| formula | space group | system | method | volume per atom [Å^3/atom] | experimental value |
|---|---|---|---|---|---|
| Ba1 Ca1 Zn1 | No. 63 | - | r2SCAN+rVV10 | 38.1 | - |
| La3Ni2O7 | Cmcm | - | r2SCAN meta-GGA | 12.6 | volume 12.56 Å³/atom (diffraction) |
| Y8WSi7O28 | Cm | - | r2SCAN0 | 13.2 | - |
| AlHf4N3 | P63/mmc | - | r2SCAN meta-GGA | 13.6 | - |
| Cu3 Te12 Y7 | No. 1 | - | r2SCAN+rVV10 | 30.8 | - |
| perovskite CaTiO$_{3}$ | No. 62 | - | HSEsol | 10.8 | volume 11.17 Å³/atom (diffraction) |
| B1 Ga3 N4 | No. 8 | - | HSE06 hybrid DFT | 9.9 | - |
| Ag2CuSbSe4 | I-4 | - | r2SCAN+rVV10 | 25.4 | - |
| B2 Li2 Rh3 | No. 55 | - | r2SCAN meta-GGA | 11.0 | - |
| Cd1 Se2 Te1 Zn2 | No. 36 | - | r2SCAN+rVV10 | 26.1 | - |
| Fe3 Ge1 Mn2 | No. 141 | - | r2SCAN meta-GGA | 12.7 | - |
| CsRu2As2 | I4/mmm | - | r2SCAN meta-GGA | 24.4 | - |
| In5 Lu6 O18 Ti1 | No. 8 | - | r2SCANh | 13.3 | - |
| Ba1 Pd2 Sn1 | No. 62 | - | r2SCAN meta-GGA | 24.4 | - |
| Ni1 Rh1 Sb6 | No. 12 | - | r2SCAN meta-GGA | 24.8 | - |
| Ag4 Te4 Tl5 | No. 87 | - | r2SCAN+rVV10 | 28.3 | - |
| polar orthorhombic ZrO$_{2}$ | - | - | HSE06 hybrid DFT | 11.3 | volume 11.28 Å³/atom (diffraction) |
| Ga1 Hf2 N1 | No. 194 | - | r2SCAN meta-GGA | 15.3 | - |
| Hf24 Sb1 Si15 | No. 44 | - | r2SCAN meta-GGA | 18.2 | - |
| Os1 Re1 Ta2 | No. 225 | - | r2SCAN meta-GGA | 16.0 | - |
| Ga1 O9 Ta3 | No. 51 | - | HSE06 hybrid DFT | 12.1 | - |
| B16 Fe1 Nb16 Ru8 | No. 1 | nonmagnetic calculation | r2SCAN meta-GGA | 11.9 | - |
| As8 Ge15 P24 Si1 Zn16 | No. 1 | - | r2SCANh | 20.4 | - |
| Ag16 Ge1 S24 Si7 | No. 1 | - | r2SCANh | 21.6 | - |